First-principles data

We ran HSE06 hybrid DFT on La₂ZnIn (Pmm2) and found that its calculated band gap is 0.00 eV.
We ran PET-OMAD-S (machine-learned potential) on CaBi₂O₆ (P3̄1m) and found that its V/N is 14.7 Å^3/atom.
We ran PET-OMAD-S (machine-learned potential) on chalcopyrite CdSiP₂ (at 0.5 GPa) and found that its κ_l,avg (300 K) is 10.60 W/mK, its lattice thermal conductivity κ_⊥ (normal to c) at 300 K is 10.88 W/mK, its phonon thermal conductivity along the c-axis at 300 K is 10.05 W/mK and its average κ_L at 300 K (isotopically pure) is 10.91 W/mK. Experimentally, CdSiP2 (I-42d) at ambient pressure has a thermal conductivity of 13.6 W/(m K) (295 K). Experimentally, CdSiP2 (chalcopyrite, I-42d) at ambient pressure has a thermal conductivity of 13.6 W/(m K) (single crystal).
We ran HSE06 hybrid DFT on MoSi2-type Au2Al (I4/mmm) and found that its lowest zone-center optical phonon frequency (negative if imaginary) is 85.51 cm-1.
We ran PET-MAD-S 1.6 (machine-learned potential) on MgWS₄ (P2/c) (ε_biax = -4.5% in the (100) plane) and found that its lowest zone-center optical phonon frequency (negative if imaginary) is 50.88 cm-1.
We ran HSE06 hybrid DFT on Ag₂Pt₅ (I4/mmm) and found that its formation energy is -0.02 eV atom⁻¹.
We ran DFT (PBEsol) on FeB (P6̄m2) and found that its V/N is 7.9 Å^3/atom. In the lab, FeB (Pnma) shows a volume of 8.23 Å³/atom (300 K, diffraction).
When β-cristobalite SiO₂ (I4̄2d) (shear strain of +1.2% between the [110] and [001] directions) is calculated with r2SCAN meta-GGA (remark: without LO-TO splitting), the highest phonon wavenumber at q = 0 (without LO–TO splitting) is 1138 cm-1. When unstrained SiO2 (P42/mnm) is measured, the highest zone-centre phonon is 966.2 cm⁻¹ (Raman).